Computed values

[HSE06] Ta7Cr (I4/mmm): average volume per atom = 17.3 Å³/atom
[r2SCAN] TlCuO2 (P63/mmc), +3% biaxial strain in the (0001) plane, other dimensions held: energy relative to the unstrained structure = 14.82 meV atom⁻¹, average of the two in-plane principal stresses (tension taken as positive) = 5.178 GPa
[LDA] CoRhAs2 (Pmn2_1): calculated bandgap = 0.00 eV
[PBEsol] ordered Y2Si2.5Ge0.5 (C2/m), +0.5% strain applied along the [001] axis: average volume per atom = 19.7 Å³/atom
[rVV10] C8H18N2Se4 (C2/m): average electron effective mass = 1.42 m_0
[PBEsol+DMFT] TaVIr6 (P-6m2): largest long-lived d-shell local moment in the paramagnetic state = 0.065 μ_B, max. d-shell μ_inst = 1.838 μ_B, m*/m_band = 1.030
[r2SCAN] Co2SbO6 (P-31m): average volume per atom = 9.4 Å³/atom
[PBEsol] ordered Cd0.4Zn0.6Te (I-4m2): elastic stiffness constant C13 = 38.54 GPa, elastic stiffness constant C33 = 64.06 GPa, elastic stiffness constant C44 = 25.43 GPa, isotropic Poisson ratio (VRH) = 0.320, polycrystalline P-wave velocity = 3.523 km s⁻¹, shear sound speed (polycrystalline) = 1.813 km s⁻¹
[vdW-DF3-opt2] C18H8N4O2 (C2/m), at 1 GPa (remark: doubtful): average electron effective mass = 1.25 m_0
[TASK] PbZn2O3 (Immm), at 2.5 GPa: average electron effective mass = 0.82 m_0
[BLYP+D3] BaCF (C2/m), +4.5% shear strain between [100] and [010]: average electron effective mass = 0.90 m_0
[rev-vdW-DF2] GaSb5 (C2/c), at 6 GPa: average volume per atom = 24.8 Å³/atom
[r2SCAN] SbGaCl6 (R-3): average electron effective mass = 0.85 m_0
[PBEsol] SrHOCl (P6_3mc), biaxially strained by +2.25% in the (11-20) plane: average electron effective mass = 0.40 m_0
[vdW-DF2] SO2 (Fm-3m): total energy with respect to the Aea2 structure = 1330 meV atom⁻¹
[WC] Cd3STe2 (Imm2), -3% biaxial strain parallel to (001), zero out-of-plane strain: calculated bandgap = 0.71 eV
[SevenNet-l3i5 (machine-learned potential)] TaSnSe2 (P6_3/mmc): average volume per atom = 23.9 Å³/atom
[PET-OMat-S (machine-learned potential)] WIr5Al4 (P4/mmm): elastic stiffness constant C44 = 152.0 GPa, isotropic Poisson ratio (VRH) = 0.270, polycrystalline P-wave velocity = 5.358 km s⁻¹, shear sound speed (polycrystalline) = 3.006 km s⁻¹, θ_D from elastic constants = 413.3 K
[PBEsol] Cd6ZnS2Se5 (R3m), biaxially strained by -2.4% in the (0001) plane: direction-averaged hole mass m_h (harmonic mean) = 0.194 m_0, energy relative to the unstrained structure = 9.489 meV atom⁻¹, average of the two in-plane principal stresses (tension taken as positive) = -2.272 GPa
[OFR2] AgCu5 (R32): electronic density of states near the Fermi level (within about 0.2 eV) = 0.328 states/eV per atom
[HSE06] In2Ga2AsSb3 (R-3m), -2.25% strain applied along the [0001] axis (remark: doubtful): electronic density of states near the Fermi level (within about 0.2 eV) = 0.445 states/eV per atom
[MACE-MPA-0 (machine-learned potential)] Ti13Fe3 (Amm2) (remark: doubtful: the cells may differ in a second way, such as a distortion that only some of them made, so their differences needn't come from the stated change): formation energy from the elements = -0.06 eV per atom
[PBEsol] VCu8 (I4/mmm), +1.5% strain applied along the [001] axis (remark: not the ground state): lattice parameter along the a axis = 7.565 Å, c lattice constant = 3.680 Å, density ρ = 8.820 g/cm3, mean nearest-neighbour distance = 2.506 Å, d_min(Cu–first shell) = 2.495 Å, first-shell Cu bond distance (max.) = 2.574 Å
[rev-vdW-DF2] W3SeS (Cmcm): average volume per atom = 17.4 Å³/atom
[HSE06] Ba2SrCu3As3 (R32) (remark: doubtful): calculated E_g (direct) = 0.621 eV
[LDA] chalcopyrite silver gallium telluride: calculated bandgap = 0.22 eV [measured: band gap = 1.32 eV (chalcopyrite, direct)]
[MACE-MPA-0 (machine-learned potential)] La6C2SnSb (Fm-3m): Hill shear modulus = 27.00 GPa, Hill-averaged Young's modulus = 70.13 GPa, elastic stiffness constant C11 = 93.97 GPa, elastic stiffness constant C12 = 40.23 GPa, elastic stiffness constant C44 = 27.08 GPa, isotropic Poisson ratio (VRH) = 0.299
[HSE06] Na2LaInSe4 (P2/m), lattice fixed to that of Na2LaBiSe4: calculated bandgap = 1.25 eV
[GLLB-SC] RuAsSe (P2_1), biaxially strained by +2% in the (001) plane: calculated E_g (direct) = 1.503 eV
[MACE-MPA-0 (machine-learned potential)] wurtzite-kesterite copper zinc silicon sulfide, biaxially strained by -4.5% in the (001) plane: average volume per atom = 17.7 Å³/atom [measured: unstrained Cu2ZnSiS4 (Pmn21): volume = 18.26 Å³/atom (296 K, diffraction)]
[r2SCAN] Pb3Hg3S2Se4 (Cm): formation energy from the elements = -0.36 eV per atom
[r2SCAN+D3(BJ)] Zr3S2Se2Te2 (P3m1), P3m1 order with 33% unlike pairs: electronic density of states near the Fermi level (within about 0.4 eV) = 0.238 states/eV per atom